Calculated properties

compound  space group  system  functional  volume per atom [Å³/atom]  expt.
FeSe  Cmme  -  rev-vdW-DF2  18.3  FeSe (P4/nmm): volume = 19.68 Å³/atom (293 K, diffraction)
ClF$_{3}$Sr$_{2}$  R3m  -  SevenNet-0 (machine-learned potential)  20.6  -
HfSi$_{2}$  Fddd  -  DFT (PBEsol)  15.7  HfSi2 (Cmcm): volume = 16.23 Å³/atom (diffraction)
O$_{4}$SiSn  I4$_{1}$md  +2.4% biaxial strain parallel to (001)  DFT (r2SCAN)  10.3  -
CaMoO$_{6}$Ti  P312  -  DFT (r2SCAN)  12.6  -
Ga-III  -  -  DFT (r2SCAN)  17.8  Ga (Cmcm): volume = 18.68 Å³/atom (257 K, diffraction)
HgTe$_{2}$Zn  P3m1  -  WC  31.0  -
Hf$_{3}$O$_{8}$Sn  P4/mmm  -  DFT (PBEsol)  10.7  -